Computed values

Experiment gives Ni2MnSn (Fm-3m) a saturation moment per atom of 1.012 μB (saturation magnetisation). Calculations on full-Heusler Ni2MnSn with WC yield a net spin moment of 1.0 μ_B/atom. In the lab, InAs (F-43m) shows a formation enthalpy of -58.6 kJ/mol (298 K). With PET-MAD-S 1.6 (machine-learned potential), we obtain for InAs (P63/mmc) an enthalpy of formation of -0.1 eV atom⁻¹. Calculations on Au2Cu2In3Sn (Pmm2) (-2% biaxial strain in the (010) plane) with r2SCAN meta-GGA (remark: doubtful) yield a density of states N(E) averaged over approximately E_F ± 0.2 eV of 0.320 states/eV per atom and a strain energy of 3.700 meV/atom. With DFT (PBEsol), we obtain for Au4 Ni1 (#229) a V/N of 18 Å³ per atom. In the lab, ZrC (NaCl type, Fm-3m) shows a formation enthalpy of -44 kcal/mol (298 K). With DFT (PBE), we obtain for zirconium monocarbide (#194) (atoms initially in the NiAs-type arrangement) an enthalpy of formation of -0.4 eV atom⁻¹. Calculations on ordered NiGe0.25Si0.75 (#146) ((11-20) in-plane biaxial strain of -1%) with RPBE yield a V/N of 12 Å³ per atom. Measurements on SrO2 (I4/mmm) find a volume of 13.76 Å³/atom (diffraction). Calculations on strontium peroxide (#139) with DFT (PBE) yield a V/N of 15 Å³ per atom. With PET-MAD-S 1.6 (machine-learned potential), we obtain for ordered Sc0.5In0.25Al0.25N (#160) (+1.5% biaxial strain parallel to (0001), zero out-of-plane strain) a strain energy of 8.052 meV/atom and a half-trace of the in-plane stress tensor (compression negative) of 7.700 GPa. Calculations on C2 Mo1 Ta1 (#166) with DFT (PBE) yield a density of states N(E) averaged over approximately E_F ± 0.2 eV of 0.442 states/eV per atom and an avg. Fermi velocity v_F of 5.791 10⁵ m/s. With DFT-LDA, we obtain for Al1 As2 Ga2 P1 (#44) a hole effective mass (harmonic mean over directions) of 0.135 mₑ. With DFT (PBEsol), we obtain for a freestanding sheet of ordered Zr0.5Ti0.5SnS4 (in-plane strain: +0.75%, biaxial) a computed lowest direct bandgap of 0.976 eV. Calculations on Al1 In2 O6 Sc1 (#187) (constrained to the ScGa2AlO6 lattice) with r2SCAN meta-GGA yield a computed lowest direct bandgap of 4.053 eV. Calculations on In1 Ir1 (#221) ((001) in-plane biaxial strain of +1%) with AM05 yield a density of states N(E) averaged over approximately E_F ± 0.2 eV of 0.539 states/eV per atom, an avg. Fermi velocity v_F of 3.507 10⁵ m/s, a strain energy of -1.647 meV/atom and a half-trace of the in-plane stress tensor (compression negative) of -0.267 GPa. With DFT (PBEsol), we obtain for ordered In0.5Al0.5Sb (#115) a V/N of 32 Å³ per atom. Calculations on TaRu3 (Pm-3m) with DFT-LDA yield a V/N of 14 Å³ per atom. Calculations on C5 Si3 W2 (#119) ((001) in-plane biaxial strain of -3%) with r2SCAN meta-GGA (remark: doubtful: the average over energy may be far from the value at the Fermi level itself, and can even change the other way) yield a density of states N(E) averaged over approximately E_F ± 0.2 eV of 0.380 states/eV per atom. With HSE06@PBE, we obtain for YAlN2 (R-3m) a computed lowest direct bandgap of 3.399 eV. Calculations on La2FeAlO6 (P4/mmm) (at 20 GPa) with DFT (PBEsol) yield a density of states N(E) averaged over approximately E_F ± 0.2 eV of 0.232 states/eV per atom and a spin polarization near the Fermi level of -57.47 %. Calculations on AgGaAsCl (I212121) with DFT (PBE) yield an enthalpy of formation of -0.3 eV atom⁻¹. With DFT (PBE), we obtain for NbNiCuAl (P4mm) (remark: without LO-TO splitting) a highest-frequency Γ mode without LO–TO splitting of 296 cm⁻¹. With r2SCAN meta-GGA, we obtain for Ir1 Si2 V1 (#26) ((001) in-plane biaxial strain of -3%) a unit-cell edge length a of 3.769 Å, a unit-cell edge length b of 4.403 Å, a c of 6.322 Å, a ρ of 9.474 g/cm^3, a nearest-neighbor distance averaged over all atoms of 2.304 Å and a shortest Si–neighbor distance in the first coordination shell of 2.294 Å. Calculations on MnCoNi6 (R-3m) (at 8 GPa) with PET-OMat-S (machine-learned potential) yield a V/N of 11 Å³ per atom. Calculations on KCu3MnS4 (P-43m) with revPBE yield a V/N of 22 Å³ per atom. Calculations on Pd5InAs (P4/mmm) (+3% biaxial strain in the (001) plane, other dimensions held) with DFT (PBEsol) yield a density of states N(E) averaged over approximately E_F ± 0.2 eV of 0.184 states/eV per atom, a strain energy of 29.99 meV/atom and a half-trace of the in-plane stress tensor (compression negative) of 9.682 GPa.